Crystal, Symmetry, Case, measured, Method, Remark, top zone-centre optical mode [cm-1]
ordered AlP0.75Sb0.25, R3m, -, -, r²SCAN, without LO-TO splitting, 458
MgSe2Sn, P63mc, -, -, rVV10, without LO-TO splitting, 292
Ti3Ru, Immm, +1% biaxial strain in the (001) plane, -, PET-MAD-S 1.6 (machine-learned potential), without LO-TO splitting, 277
Al2InP3, I-4m2, -, -, GFN1-xTB (tight binding), without LO-TO splitting, 377
dehydroxylated pyrophyllite (Al2O11Si4), P-1, +0.75% biaxial strain in the (001) plane, -, rVV10, without LO-TO splitting, 1069
Ca2PtPd, Fm-3m, -, -, HSEsol, without LO-TO splitting, 229
ordered Cd0.25Hg0.75Te, Amm2, +1.8% shear strain between [001] and [100], -, PET-MAD-S 1.6 (machine-learned potential), without LO-TO splitting, 141
WC-type TeZr, -, -, -, GGA-PBEsol, without LO-TO splitting, 211
ordered Cd0.2Zn0.8S, R3m, on the lattice of CdZn4Se5, -, HSE, without LO-TO splitting, 291
NSeTiZr, R3m, -, -, GGA-PBEsol, without LO-TO splitting, 505
ordered Zr0.25Ti0.75S2, R-3m, at 1.5 GPa, -, PET-OMat-S (machine-learned potential), without LO-TO splitting, 366
AlFeMn2, F-43m, -, -, GGA-PBEsol, doubtful; without LO-TO splitting, 383
BrClGaI, P21/m, -, -, HSE06+D3, without LO-TO splitting, 409
Ag3CsSe2, P-3m1, -, -, r²SCAN, without LO-TO splitting, 264
F6MgSn, Fm-3m, -, -, GGA-PBEsol, without LO-TO splitting, 644
TlSnGaF6, P3, -, -, GGA-PBEsol, without LO-TO splitting, 509
ordered Si0.5Ge0.5, Fmmm, at 1 GPa, "Si0.5Ge0.5 (diamond-type random alloy, Fd-3m): highest zone-centre phonon 490 cm⁻¹ (film, 300 K, Raman scattering)", PET-OMAD-S (machine-learned potential), without LO-TO splitting, 492
ordered Mg0.5Hg0.25Zn0.25Te, Pmm2, on the lattice of Cd2HgZnTe4, -, r²SCAN, without LO-TO splitting, 255
HfSi2GeO8, Immm, -, -, GGA-PBEsol, without LO-TO splitting, 910
Br2CaZn, R-3m, -, -, GGA-PBEsol, without LO-TO splitting, 235
BiK2Na, P63/mmc, -3% biaxial strain in the (0001) plane, -, r²SCAN, without LO-TO splitting, 167
Pt3Ta, P4/mmm, -, -, HSE, without LO-TO splitting, 195
AgLiMoO4, I-4, -, -, r²SCAN, without LO-TO splitting, 890
SiYZn, I41md, -, -, HISS, without LO-TO splitting, 373